Calculations on C2H10BN [P21/c] (under an applied pressure of 1.5 GPa) with LDA yield a calculated direct gap Eg,dir of 6.768 eV.
Calculations on chlorothiazide form I (C7H6ClN3O4S2) (under biaxial strain of +1% in the (001) plane) with MS1 yield a calculated direct gap Eg,dir of 3.892 eV.
Calculations on α-cristobalite silicon dioxide with GW (G0W0 from r²SCAN) yield a calculated direct gap Eg,dir of 8.980 eV. When SiO2 (P42/mnm) is measured, the optical gap is 8.75 eV (single crystal, 290 K, optical absorption threshold).
Calculations on HP1-SiS2 [P21/c] (-1.2% uniaxial strain along [001]) with PBEsol0 yield a calculated direct gap Eg,dir of 5.148 eV.
With CAM-B3LYP, we obtain for AgI3 [R-3m] (under an applied pressure of 3 GPa) a calculated direct gap Eg,dir of 3.091 eV.
With RS-DDH, we obtain for CH3SiNO [Pnma] ((001) in-plane biaxial strain of +2%, no out-of-plane cell relaxation) a calculated direct gap Eg,dir of 9.428 eV.
With HSE, we obtain for HfSTe [F-43m] a calculated direct gap Eg,dir of 0.341 eV, a shear modulus (VRH average) of 23.18 GPa, a Young's modulus (Voigt–Reuss–Hill average) of 58.02 GPa, a stiffness matrix element C11 of 63.61 GPa, a stiffness matrix element C12 of 26.61 GPa and a stiffness matrix element C44 of 26.95 GPa.
Calculations on Mg2HgSe2Te [Cm] with GGA-PBEsol yield a calculated direct gap Eg,dir of 0.983 eV.
With HSE, we obtain for NaTlIn2Cl4 [P2/m] a calculated direct gap Eg,dir of 2.035 eV.
With r²SCAN, we obtain for BaAl2ZrO6 [P4/mmm] (under an applied pressure of 5 GPa) a calculated direct gap Eg,dir of 2.571 eV.
Calculations on Pb2Hg3ZnS6 [P3m1] with WC yield a calculated direct gap Eg,dir of 0.517 eV.
Calculations on Na2BrI [R-3m] with HSEsol yield a calculated direct gap Eg,dir of 4.277 eV and a structural energy difference relative to the Imma form of -5.64 meV per atom.
With HSE06+D3, we obtain for GaSCl [P3m1] a calculated direct gap Eg,dir of 3.888 eV and a structural energy difference relative to the R3m form of 1.65 meV per atom.
Calculations on TlGeS3 [P-31m] with HSE06+D3(BJ) yield a calculated direct gap Eg,dir of 1.784 eV.
With r²SCAN, we obtain for Ga6AlP6As [R3m] (at 2 GPa) a calculated direct gap Eg,dir of 1.814 eV.
Calculations on Ag4Zn2SnSiO8 [P1] (under biaxial strain of -0.8% in the (100) plane) with r²SCAN yield a calculated direct gap Eg,dir of 0.567 eV.
With B3LYP, we obtain for LiTlO [Pmmn] a calculated direct gap Eg,dir of 2.121 eV.
Calculations on CsPbGeO3F [P-6m2] with evGW0@r²SCAN yield a calculated direct gap Eg,dir of 4.906 eV.
Calculations on CaSb2O6 (calcium metaantimonate) [P4/mmm] with HSE yield a calculated direct gap Eg,dir of 2.540 eV.
With WC, we obtain for HgAl2Te4 [P-42m] a calculated direct gap Eg,dir of 0.840 eV.
With GGA-PBEsol, we obtain for FrK2Ag3Sb2 [R-3m] a calculated direct gap Eg,dir of 0.979 eV.
With LDA, we obtain for Li2O [P42/mnm] a calculated direct gap Eg,dir of 3.437 eV.
Calculations on CsLi2I3 [P-4m2] with HSE yield a calculated direct gap Eg,dir of 5.035 eV, a shear modulus (VRH average) of 6.50 GPa, a Young's modulus (Voigt–Reuss–Hill average) of 16.79 GPa, a stiffness matrix element C11 of 23.92 GPa, a stiffness matrix element C12 of 6.06 GPa and a stiffness matrix element C13 of 10.51 GPa.
With HSE, we obtain for SrCdGe2As4 [P1] a calculated direct gap Eg,dir of 0.695 eV and a harmonic average of the effective mass of holes over crystal directions of 0.324 m0.